compound & space group & case & functional & result & experiment \\
\hline
Ca$_{3}$LiAsO$_{6}$ & R-3c & - & r2SCAN & ρ$_{calc}$ 3.95 g/cm³; decomposition energy (negative if stable) 12 meV/atom; cohesive energy 5.16 eV/atom & - \\
scheelite-type potassium tetraoxorhenate(VII) & - & temperature: 300 & Boltzmann equation in PET-MAD, on a structure that the potential relaxed and DFT didn't & average phonon thermal conductivity at 300 K from Boltzmann transport with an ML potential 0.89 W/(m K); maximum directional lattice thermal conductivity κ$_{lat}$ at T = 300 K (BTE with MLIP force constants) 0.92 W/(m K); LTC in the most thermally resistive direction at 300 K from the phonon Boltzmann equation with MLIP force constants 0.83 W/(m K); anisotropy factor κ$_{lat}$(max)/κ$_{lat}$(min) at T = 300 K from the BTE with MLIP force constants 1.11; isotropic average of κ$_{l}$ at 300 K in the absence of isotopic disorder (MLFF-based Boltzmann transport calculation) 0.89 W/(m K); mode-averaged relative phonon linewidth ⟨Γ/ω⟩ (MLFF + BTE, 300 K) 6.7 % & - \\
PdSb$_{3}$As$_{3}$P & Pm-3m & - & LDA & ΔH$_{f}$ 0.03 eV/atom & - \\
intermetallic TiMoRe & P-3m1 & - & r2SCAN & V/N 15.2 Å³ per atom & - \\
ThNBr & P4/nmm & - & r2SCAN & net magnetic moment μ 0.00 μB per atom & - \\
intermetallic ZrNi$_{4}$Be$_{8}$ & I4/mmm & - & PBE, from the Fermi surface & ⟨ħω_p⟩ 4.76 eV & - \\
intermetallic YCdPb & P-62m & - & r2SCAN & ρ$_{calc}$ 8.49 g/cm³; decomposition energy (negative if stable) 109 meV/atom; cohesive energy 3.06 eV/atom; Fermi-level density of states 0.79 per eV per atom & - \\
lithium zinc iodide LiZnI$_{5}$ & P2 & - & r2SCAN & calculated band gap E$_{g}$ 1.35 eV & - \\
lithium aluminium chloride (LiAlCl$_{4}$) & I-4 & - & r2SCAN & V/N 26.8 Å³ per atom & LiAlCl4 (P21/c): volume 24.63 Å³/atom (diffraction) \\
potassium tellurate(IV) (K$_{2}$TeO$_{3}$) & P-3 & - & r2SCAN & V/N 20.1 Å³ per atom & volume 20.11 Å³/atom (diffraction) \\
lead scandium antimonate (Pb$_{2}$ScSbO$_{6}$) & R3 & - & r2SCAN & net magnetic moment μ 0.00 μB per atom & - \\
sodium bismuth hydride Na$_{5}$Bi$_{2}$H & C2/m & - & r²SCAN with spin-orbit coupling & signed inversion gap at the r2SCAN level (positive if normal, negative if inverted) -0.33 eV & - \\
Pt3Au4Sn7 & R-3m & - & r²SCAN+rVV10 & ρ$_{calc}$ 12.16 g/cm³; decomposition energy (negative if stable) 33 meV/atom; cohesive energy 4.44 eV/atom; Fermi-level density of states 0.39 per eV per atom & - \\
strontium cadmium nitride Sr$_{2}$CdN$_{2}$ & I4/mmm & - & r²SCAN+rVV10 & V/N 20.1 Å³ per atom & - \\
PbSb2Te4 & R-3m & - & r²SCAN with spin-orbit coupling & signed inversion gap at the r2SCAN level (positive if normal, negative if inverted) -0.13 eV & - \\
Ba2PtTe & Fm-3m & - & HSE06 & calculated minimum direct energy gap 1.55 eV & - \\